First-principles data

ErPdSb (F-43m, #216) by vdW-DF-cx → elastic constant C33 162 GPa, elastic constant C44 52.9 GPa, elastic constant C66 52.9 GPa
face-centered cubic Ag by revPBE+D3 → elastic constant C33 145 GPa, elastic constant C44 60.6 GPa, elastic constant C66 60.6 GPa [measured: C44 = 46.1 GPa (single crystal)]
α-CuInSe2 by r2SCAN+rVV10 → elastic constant C33 83.1 GPa, elastic constant C44 33.0 GPa, elastic constant C66 32.5 GPa
MnP-type NiSi by r²SCAN → elastic constant C33 250 GPa, elastic constant C44 120 GPa, elastic constant C66 141 GPa
BeAlSiO4(OH) (P2_1/c, #14) by AM05 → elastic constant C33 302 GPa, elastic constant C44 99.4 GPa, elastic constant C66 77.7 GPa
L12 LiAl3 by optB88-vdW → elastic constant C33 129 GPa, elastic constant C44 33.9 GPa, elastic constant C66 33.9 GPa
ureyite (NaCrSi2O6) by BLYP → elastic constant C33 268 GPa, elastic constant C44 67.5 GPa, elastic constant C66 87.0 GPa
chalcopyrite ZnGeP2 by HSEsol → elastic constant C33 141 GPa, elastic constant C44 71.7 GPa, elastic constant C66 70.2 GPa
L10 TiAl by BEEF-vdW → elastic constant C33 173 GPa, elastic constant C44 115 GPa, elastic constant C66 42.2 GPa
Na2Mg(CO3)2 (R-3) by rev-vdW-DF2 → elastic constant C33 101 GPa, elastic constant C44 23.6 GPa, elastic constant C66 64.5 GPa
β-AgI (P6_3mc, #186) by HSE → elastic constant C33 37.9 GPa, elastic constant C44 4.9 GPa, elastic constant C66 5.3 GPa [measured: C33 = 35.4 GPa (wurtzite, 298 K), C44 = 3.73 GPa (β, single crystal, 298 K, constant electric field), C66 = 3.99 GPa (wurtzite, 298 K)]
filled skutterudite CeFe4P12 by optB88-vdW → elastic constant C33 339 GPa, elastic constant C44 124 GPa, elastic constant C66 124 GPa
D03 Fe3Si by optB86b-vdW → elastic constant C33 307 GPa, elastic constant C44 151 GPa, elastic constant C66 151 GPa [measured: C44 = 135.55 GPa (DO3)]
FeAl (Pm-3m) by optB88-vdW → elastic constant C33 260 GPa, elastic constant C44 135 GPa, elastic constant C66 135 GPa
α-Ti3SiC2 by RPBE → elastic constant C33 336 GPa, elastic constant C44 142 GPa, elastic constant C66 132 GPa
rock-salt YS (Fm-3m) by PBE0 → elastic constant C33 240 GPa, elastic constant C44 20.6 GPa, elastic constant C66 20.6 GPa [measured: C44 = 30 GPa]